{"formula": "TaWV2S8", "sg": "P3m1", "xc": "r2SCAN+D3(BJ)", "lattice parameter along the a axis [Å]": 3.212, "c-axis length [Å]": 24.33, "density [g/cm^3]": 5.525, "mean nearest-neighbour distance [Å]": 2.396}
{"formula": "tetragonal perovskite SrSnO3", "case": "uniaxial strain ∥ [110]: -3.6%", "xc": "HSE06", "lattice parameter along the a axis [Å]": 5.595, "c-axis length [Å]": 8.300, "density [g/cm^3]": 6.509, "mean nearest-neighbour distance [Å]": 2.139, "minimum distance from O to its nearest neighbors [Å]": 1.992, "longest O–neighbour distance in the first coordination sphere [Å]": 2.075, "experiment": "unstrained SrSnO3 (orthorhombic, Pnma): density 6.56 g/cm³ (powder, X-ray density)"}
{"formula": "MnFe5", "sg": "Amm2", "xc": "PBEsol", "lattice parameter along the a axis [Å]": 3.853, "unit cell dimension b [Å]": 2.434, "c-axis length [Å]": 12.65, "density [g/cm^3]": 9.352, "mean nearest-neighbour distance [Å]": 2.382}
{"formula": "W2RuCo5", "sg": "Amm2", "case": "uniaxial strain ∥ [010]: +1.5%", "xc": "r²SCAN", "lattice parameter along the a axis [Å]": 4.097, "unit cell dimension b [Å]": 5.222, "c-axis length [Å]": 8.869, "density [g/cm^3]": 13.36, "mean nearest-neighbour distance [Å]": 2.501, "minimum distance from W to its nearest neighbors [Å]": 2.499}
{"formula": "CO2", "sg": "P4_2/mnm", "case": "at 1 GPa", "xc": "HSE06+D3", "remark": "doubtful: two programs disagree under rVV10", "lattice parameter along the a axis [Å]": 4.186, "volume strain εV [%]": -9.247}
{"formula": "chalcopyrite CuAlTe2", "case": "uniaxial strain ∥ [001]: -0.75%", "xc": "HSE06", "lattice parameter along the a axis [Å]": 6.089, "c-axis length [Å]": 11.92, "density [g/cm^3]": 5.198, "mean nearest-neighbour distance [Å]": 2.611, "minimum distance from Cu to its nearest neighbors [Å]": 2.605, "longest Cu–neighbour distance in the first coordination sphere [Å]": 2.605, "experiment": "unstrained CuAlTe2 (chalcopyrite, I-42d): a = 5.964 Å, density 5.5 g/cm³"}
{"formula": "IrCo2", "sg": "P-3m1", "case": "+0.8% biaxial strain parallel to (0001)", "xc": "PBEsol", "lattice parameter along the a axis [Å]": 2.618, "c-axis length [Å]": 6.106, "density [g/cm^3]": 14.20, "mean nearest-neighbour distance [Å]": 2.484, "minimum distance from Ir to its nearest neighbors [Å]": 2.588, "longest Ir–neighbour distance in the first coordination sphere [Å]": 2.618}
{"formula": "AuSbAs", "sg": "P2_13", "case": "at 4 GPa", "xc": "r²SCAN", "lattice parameter along the a axis [Å]": 6.406, "density [g/cm^3]": 9.946, "mean nearest-neighbour distance [Å]": 2.620, "minimum distance from Au to its nearest neighbors [Å]": 2.607, "longest Au–neighbour distance in the first coordination sphere [Å]": 2.732, "volume strain εV [%]": -3.905}
{"formula": "In3GaAl3P7", "sg": "R3m", "case": "+1% biaxial strain parallel to (0001)", "xc": "HSE06", "lattice parameter along the a axis [Å]": 4.034, "c-axis length [Å]": 68.31, "density [g/cm^3]": 3.684, "mean nearest-neighbour distance [Å]": 2.415, "minimum distance from P to its nearest neighbors [Å]": 2.356, "longest P–neighbour distance in the first coordination sphere [Å]": 2.558}
{"formula": "RbTiBr3", "sg": "P6_3/mmc", "xc": "PBEsol", "lattice parameter along the a axis [Å]": 7.576, "c-axis length [Å]": 5.783, "density [g/cm^3]": 4.309, "mean nearest-neighbour distance [Å]": 2.829, "experiment": "a = 7.527, c = 6.316 Å (experimental cell quoted from ICSD 154257)"}
{"formula": "Zn5CdSnO8", "sg": "Immm", "xc": "HSE06", "lattice parameter along the a axis [Å]": 6.133, "unit cell dimension b [Å]": 6.304, "c-axis length [Å]": 8.773, "density [g/cm^3]": 6.717, "mean nearest-neighbour distance [Å]": 2.118}
{"formula": "Sn2Si4C3Ge3", "sg": "Pmm2", "case": "-1% biaxial strain parallel to (010)", "xc": "r²SCAN", "lattice parameter along the a axis [Å]": 3.615, "unit cell dimension b [Å]": 11.13, "c-axis length [Å]": 5.066, "density [g/cm^3]": 4.916, "mean nearest-neighbour distance [Å]": 2.111, "minimum distance from Sn to its nearest neighbors [Å]": 2.229}